DFT results

With DFT (PBE), we obtain for NbSi3C2Ge2 [P3m1] a ΔHf of 0.2 eV/atom.

With DFT (r2SCAN), we obtain for trichromium silicide [Fm3̄m] (remark: doubtful) a ΔHf of -0.1 eV/atom. Measurements on Cr3Si (Pm-3n) find a formation enthalpy of -141.5 kJ/mol (298 K).

With rev-vdW-DF2, we obtain for GeBi₃SbTe₇ [P3m1] a ΔHf of -0.2 eV/atom.

Calculations on W₂SbP₂ [P6₃/mmc] with DFT (LDA) (remark: doubtful: it includes the strain energy of another functional's geometry) yield a ΔHf of 0.1 eV/atom.

Calculations on ordered WSi₀.₅Ge₁.₅ [Cm] with PET-OMat-S (machine-learned potential) yield a ΔHf of 0.3 eV/atom.

With DFT (PBEsol), we obtain for GeSnO₃ [Amm2] a ΔHf of -1.2 eV/atom.

Calculations on Ba₂SrTi₃O₉ [Amm2] with AM05 (remark: doubtful: it includes the strain energy of another functional's geometry) yield a ΔHf of -3.1 eV/atom.

Calculations on BaAl₂ZrO₆ [P4/mmm] with SevenNet-l3i5 (machine-learned potential) yield a ΔHf of -2.8 eV/atom.

With DFT (r2SCAN), we obtain for Hf₃Nb₄C₃N₄ [Cm] a ΔHf of -1.3 eV/atom.

With DFT (PBE), we obtain for PbHgTe₂ [R3̄m] a ΔHf of -0.2 eV/atom.

With r²SCAN+rVV10, we obtain for Eu3GaO [Pm-3m] (remark: doubtful: it includes the strain energy of another functional's geometry) a ΔHf of -1.5 eV/atom.

With PET-OMat-S (machine-learned potential), we obtain for Ti₅C₂N₃ [C2/m] a ΔHf of -1.5 eV/atom.

With r²SCAN+D3(BJ), we obtain for ZnSeCl [P2₁/m] a ΔHf of -0.8 eV/atom.

With rVV10, we obtain for Ga₃B₅N₆P₂ [P3m1] a ΔHf of 0.1 eV/atom.

Calculations on GeBi₄Te₇ [P3̄m1] with DFT (LDA) yield a ΔHf of -0.2 eV/atom. When GeBi4Te7 (P-3m1) is measured, the formation enthalpy is -231.7 kJ/mol (powder, 298 K, EMF of concentration cells).

With revPBE, we obtain for Zr3TiO8 [Pmm2] (remark: doubtful: it includes the strain energy of another functional's geometry) a ΔHf of -3.1 eV/atom.